First-principles data

DFT-r2SCAN run on rock-salt HgSe [Fm-3m], started as rocksalt finished: cell volume per atom = 23.6 Å3/atom [experiment: HgSe (F-43m): volume = 27.98 Å³/atom (diffraction)]
MACE-MPA-0+D3(BJ) (machine-learned potential) run on rhombohedral ordered Cd0.2Hg0.6Zn0.2Te [#160] finished: cell volume per atom = 33.9 Å3/atom
revTPSS run on cubic WCr4Al [#216] finished: cell volume per atom = 12.4 Å3/atom
CHGNet 0.3.0 (machine-learned potential) run on hexagonal W3GaC2 [#194], at 12 GPa finished: cell volume per atom = 11.8 Å3/atom